Calculated properties

crystal; space group; system; theory; remark; result; experiment
monoclinic hafnium oxide; -; pressure: 4 GPa; DFT-PBEsol; -; "Voigt–Reuss–Hill shear modulus 108.6 GPa; polycrystalline Young's modulus (Hill) 274.9 GPa; Voigt-Reuss-Hill Poisson ratio ν_VRH 0.266; isotropic aggregate V_P 5.680 km/s; transverse sound velocity v_t of the polycrystalline aggregate 3.207 km/s"; "HfO2 (P21/c) at ambient pressure: shear modulus 109.2 GPa (powder, sonic resonance at room temperature); HfO2 (monoclinic, P21/c) at ambient pressure: Young's modulus 240 GPa (298 K); HfO2 (phase not stated) at ambient pressure: Poisson's ratio 0.2"
Sr4ZnCdBi4; Cm; -; SevenNet-l3i5+D3(BJ) (machine-learned potential); doubtful: it relaxed to a cell whose proportions differ from the given one's by over 8%; "Voigt–Reuss–Hill shear modulus 12.61 GPa; polycrystalline Young's modulus (Hill) 33.08 GPa; maximum zone-centre phonon frequency ω_max of the modelled cell 136.0 cm⁻¹; ΔH_mix relative to Sr2CdBi2 (Cmc21) and Sr2ZnBi2 (Cmc21) 2.357 meV/atom; Voigt-Reuss-Hill Poisson ratio ν_VRH 0.311; isotropic aggregate V_P 2.583 km/s"; -
Sc2AlSiGe; Imm2; -; PET-OMat-S (machine-learned potential); -; "Voigt–Reuss–Hill shear modulus 53.12 GPa; polycrystalline Young's modulus (Hill) 133.5 GPa; Voigt-Reuss-Hill Poisson ratio ν_VRH 0.257; isotropic aggregate V_P 6.405 km/s; transverse sound velocity v_t of the polycrystalline aggregate 3.665 km/s; Debye temperature Θ_D from the average sound velocity 460.3 K"; -
Ga2Al2PSb2As; C2; -; PET-OMat-S (machine-learned potential); -; "Voigt–Reuss–Hill shear modulus 34.92 GPa; polycrystalline Young's modulus (Hill) 86.98 GPa; maximum zone-centre phonon frequency ω_max of the modelled cell 387.4 cm⁻¹; ΔH_mix relative to Ga2Al2PAs3 (Fmm2) and Ga2Al2PSb3 (Fmm2) 4.678 meV/atom; Voigt-Reuss-Hill Poisson ratio ν_VRH 0.246; Vickers hardness H_V from an empirical formula 5.272 GPa"; -
ZnCN2 (zinc cyanamide); I-4m2; -; PET-OMat-S (machine-learned potential); -; "Voigt–Reuss–Hill shear modulus 20.52 GPa; polycrystalline Young's modulus (Hill) 56.79 GPa; elastic constant C11 118.6 GPa; elastic constant C12 19.68 GPa; elastic constant C13 76.86 GPa; elastic constant C33 263.4 GPa"; -
LiBaSb; P-6m2; -; PET-MAD-S 1.6 (machine-learned potential); -; "Voigt–Reuss–Hill shear modulus 21.52 GPa; polycrystalline Young's modulus (Hill) 52.10 GPa; elastic constant C11 67.37 GPa; elastic constant C12 16.44 GPa; elastic constant C13 10.75 GPa; elastic constant C33 60.46 GPa"; -
B5N3PAs; Imm2; -; DFT-PBEsol; -; "Voigt–Reuss–Hill shear modulus 215.3 GPa; polycrystalline Young's modulus (Hill) 501.4 GPa; Voigt-Reuss-Hill Poisson ratio ν_VRH 0.164; Vickers hardness H_V from an empirical formula 32.51 GPa; isotropic aggregate V_P 11.48 km/s"; -
Sr2NiAl2Ga; P-6m2; -; MACE-MPA-0 (machine-learned potential); -; "Voigt–Reuss–Hill shear modulus 23.76 GPa; polycrystalline Young's modulus (Hill) 60.46 GPa; elastic constant C11 85.15 GPa; elastic constant C12 40.28 GPa; elastic constant C13 25.17 GPa; elastic constant C33 58.89 GPa"; -